{"formula": "rhombohedral W4Re2C5", "sg": "R-3m", "xc": "r2SCAN", "V/N [Å^3/atom]": 10.7}
{"formula": "EuBeGe", "sg": "P63/mmc", "xc": "r2SCAN", "V/N [Å^3/atom]": 20.2}
{"formula": "tetragonal Ba2LaNbO6", "sg": "I4/m", "xc": "r2SCAN", "V/N [Å^3/atom]": 16.2, "measured": "Ba2LaNbO6 (C2/m): volume 15.61 Å³/atom (300 K, diffraction)"}
{"formula": "orthorhombic CdS2O7 (cadmium disulfate)", "sg": "P2_12_12_1", "xc": "r2SCAN", "V/N [Å^3/atom]": 14.6}
{"formula": "cubic LiBeSb", "sg": "F-43m", "xc": "r2SCAN", "V/N [Å^3/atom]": 17.0, "measured": "LiBeSb (P63mc): volume 16.78 Å³/atom (diffraction)"}
{"formula": "gamma-cesium lead iodide", "sg": "Pnma", "xc": "PBE", "V/N [Å^3/atom]": 50.3, "measured": "volume 44.39 Å³/atom (293 K, diffraction)"}
{"formula": "K3AsS4", "sg": "I-43m", "xc": "r2SCAN", "V/N [Å^3/atom]": 28.1}
{"formula": "cubic Mn3Pt5", "sg": "Im-3m", "xc": "r2SCAN", "V/N [Å^3/atom]": 14.9}
{"formula": "cubic La3BiSe3", "sg": "Pm-3m", "xc": "r²SCAN+rVV10", "V/N [Å^3/atom]": 34.6}
{"formula": "rhombohedral K5AgP2", "sg": "R-3m", "xc": "r²SCAN+rVV10", "V/N [Å^3/atom]": 29.7}
{"formula": "Be2MnO3", "sg": "Cmc21", "xc": "r²SCAN+U+rVV10", "V/N [Å^3/atom]": 8.5}
{"formula": "MnRu3C", "sg": "Pm-3m", "xc": "PBE", "V/N [Å^3/atom]": 12.9}